{"compound": "tetragonal CaNaO2", "space_group": "P4/mmm, tetragonal", "method": "PBE", "volume [Å³ per atom]": 14.1}
{"compound": "rhombohedral ScNbCS", "space_group": "R3m, rhombohedral", "system": "uniaxial strain ∥ [0001]: -0.8%", "method": "PBEsol", "calculated band gap [eV]": 0.00}
{"compound": "monoclinic ordered CsGeBr1.5I1.5", "space_group": "Cm, monoclinic", "method": "GW (G₀W₀@PBE)", "calculated band gap [eV]": 0.96}
{"compound": "orthorhombic TiV", "space_group": "Cmmm, orthorhombic", "method": "LDA", "volume [Å³ per atom]": 14.0}
{"compound": "monoclinic ordered Zr0.5Ti2.5CN", "space_group": "C2, monoclinic", "method": "r2SCAN", "energy of formation [eV per atom]": -1.20}
{"compound": "Ti3PtSi4", "space_group": "P21/m", "method": "PET-MAD-S 1.6 (machine-learned potential)", "bulk modulus [GPa]": 145}
{"compound": "GaAl3As3Bi", "space_group": "R3m", "method": "PET-MAD-S 1.6+D3(BJ) (machine-learned potential)", "energy of formation [eV per atom]": -0.35}
{"compound": "LiF", "system": "at a pressure of 5 GPa", "method": "PET-OMat-S (machine-learned potential)", "volume [Å³ per atom]": 7.8, "lab value": "LiF (Fm-3m) at ambient pressure: volume 8.17 Å³/atom (diffraction)"}
{"compound": "W", "method": "r2SCAN", "density of states within about 0.2 eV of the Fermi level [states/eV per atom]": 0.392, "mean Fermi velocity [10⁵ m/s]": 8.737}
{"compound": "tetragonal TiNbN2", "space_group": "I41/amd, tetragonal", "method": "WC", "calculated band gap [eV]": 0.00}
{"compound": "beta-NiZn", "space_group": "Pm-3m, cubic", "method": "PBEsol", "volume [Å³ per atom]": 11.5, "lab value": "volume 12.30 Å³/atom (diffraction)"}
{"compound": "tetragonal BaTiO3", "method": "optB86b-vdW", "mean electron mass [electron masses]": 0.63, "lab value": "electron mass 6.5 m_e (n-type)"}
{"compound": "monoclinic Al6As2PSb3", "space_group": "Cm, monoclinic", "system": "applied [100]–[010] shear of +1.5%", "method": "RPBE", "calculated band gap [eV]": 0.49}
{"compound": "rhombohedral CaNi2V2O8", "space_group": "R-3, rhombohedral", "method": "PBE+U", "largest spin moment on one atom [μB]": 1.770}
{"compound": "rhombohedral Na4HgAs2", "space_group": "R-3m, rhombohedral", "system": "in the unit cell of Na4HgP2", "method": "r2SCAN", "lowest optical phonon at the zone centre (negative if imaginary) [cm⁻¹]": 26.05, "mean electronic relative permittivity": 5.896, "long-wavelength refractive index (mean over directions)": 2.428}
{"compound": "hexagonal ThRh2", "space_group": "P63/mmc, hexagonal", "system": "at a pressure of 4.5 GPa", "method": "r2SCAN", "remark": "without LO-TO splitting", "top optical phonon [cm⁻¹]": 157}
{"compound": "cubic ordered Zr0.25Ti0.75N", "space_group": "Pm-3m, cubic", "system": "uniaxial strain ∥ [001]: -1%", "method": "PBEsol", "density of states within about 0.2 eV of the Fermi level [states/eV per atom]": 0.410, "energy relative to the unstrained cell [meV/atom]": 1.474, "uniaxial stress, positive in tension [GPa]": -5.075}
{"compound": "PbGeCTe", "system": "freestanding sheet, -2% equibiaxial in-plane strain", "method": "LDA", "remark": "doubtful", "work function [eV]": 3.41}
{"compound": "Co2GeSi", "space_group": "P21", "system": "-2.4% biaxial strain in the (100) plane", "method": "PBE", "lattice constant a [Å]": 4.645, "lattice constant b [Å]": 4.429, "lattice constant c [Å]": 4.441, "density [g/cm³]": 7.947, "mean distance to the nearest neighbour [Å]": 2.319, "shortest distance from Si to its first shell of neighbours [Å]": 2.298}
{"compound": "cubic Ca3Ga", "space_group": "Fm-3m, cubic", "system": "at a pressure of 4 GPa", "method": "r2SCAN", "density of states within about 0.2 eV of the Fermi level [states/eV per atom]": 0.700, "mean Fermi velocity [10⁵ m/s]": 3.570}
{"compound": "trigonal AlBP2", "space_group": "P3m1, trigonal", "method": "rev-vdW-DF2", "energy of formation [eV per atom]": 0.00}
{"compound": "monoclinic W3Ta5", "space_group": "P2/m, monoclinic", "system": "applied [001]–[010] shear of +1.5%", "method": "r2SCAN", "mean distance to the nearest neighbour [Å]": 2.756, "shortest distance from Ta to its first shell of neighbours [Å]": 2.750, "longest distance from Ta to its first shell of neighbours [Å]": 3.326}
{"compound": "tetragonal PbTiO3", "space_group": "P4mm", "system": "+1% biaxial strain in the (001) plane", "method": "SCAN", "remark": "doubtful: it relaxed to a cell whose proportions differ from the given one's by over 8%", "volume [Å³ per atom]": 12.8, "lab value": "unstrained PbTiO3 (P4mm): volume 12.67 Å³/atom (158 K, diffraction)"}
{"compound": "hexagonal LuAuSn", "space_group": "P63mc, hexagonal", "system": "at a pressure of 3 GPa", "method": "WC", "volume [Å³ per atom]": 21.6, "lab value": "LuAuSn (F-43m) at ambient pressure: volume 23.58 Å³/atom (diffraction)"}